compound	space group	system	method	result	experiment
tetragonal ordered Hf$_{0.25}$Zr$_{0.75}$O$_{2}$	I$\bar{4}$2m	-2.4% biaxial strain parallel to (001)	GGA-PBE	lattice parameter a 4.986 angstrom; c 10.67 angstrom; mass density 7.261 g/cm³; mean NN distance 2.045 angstrom; minimum first-shell distance around Hf 2.035 angstrom; maximum first-shell bond length around hafnium 2.035 angstrom	-
CuAu-I-type GaAs$_{0.5}$Sb$_{0.5}$	-	under uniaxial strain of +0.5% in the [001] direction	GGA-PBE	lattice parameter a 4.230 angstrom; c 6.017 angstrom; mass density 5.185 g/cm³; mean NN distance 2.567 angstrom; minimum first-shell distance around Sb 2.656 angstrom; maximum first-shell bond length around antimony 2.656 angstrom	-
Ga2TeS	Ima2	+0.75% biaxial strain in the (001) plane	GGA-PBE	lattice parameter a 6.391 angstrom; b-axis length 7.653 angstrom; c 8.662 angstrom; mass density 4.689 g/cm³; mean NN distance 2.625 angstrom; minimum first-shell distance around S 2.338 angstrom	-
trigonal YLaS$_{3}$	P3m1	-	GGA-PBE	lattice parameter a 4.523 angstrom; c 7.111 angstrom; mass density 4.271 g/cm³; mean NN distance 2.795 angstrom; minimum first-shell distance around S 2.685 angstrom; maximum first-shell bond length around sulfur 3.712 angstrom	-
orthorhombic ordered Hf$_{0.25}$Ti$_{0.75}$O$_{2}$	C222	+3% biaxial strain parallel to (100)	GGA-PBEsol	lattice parameter a 5.227 angstrom; b-axis length 10.15 angstrom; c 5.582 angstrom; mass density 5.049 g/cm³; mean NN distance 1.948 angstrom; minimum first-shell distance around O 1.920 angstrom	-
YbMn$_{2}$Sb$_{2}$	P$\bar{3}$m1	(0001) biaxial strain, ε = -1%	GGA-PBEsol	lattice parameter a 4.303 angstrom; c 7.323 angstrom; mass density 7.444 g/cm³; mean NN distance 2.695 angstrom; minimum first-shell distance around Mn 2.592 angstrom; maximum first-shell bond length around manganese 2.953 angstrom	unstrained YbMn2Sb2 (P-3m1): a = 4.526, c = 7.445 Å (X-ray diffraction)
trigonal AlGa$_{2}$N$_{3}$	P3m1	-0.75% biaxial strain parallel to (0001)	GGA-PBEsol	lattice parameter a 3.135 angstrom; c 15.43 angstrom; mass density 5.274 g/cm³; mean NN distance 1.914 angstrom; minimum first-shell distance around Al 1.895 angstrom; maximum first-shell bond length around aluminum 1.905 angstrom	-
orthorhombic NbPb$_{2}$ScO$_{6}$	Pmm2	-2% biaxial strain parallel to (010)	GGA-PBEsol	lattice parameter a 3.922 angstrom; b-axis length 8.173 angstrom; c 4.147 angstrom; mass density 8.097 g/cm³; mean NN distance 2.033 angstrom; minimum first-shell distance around O 1.834 angstrom	-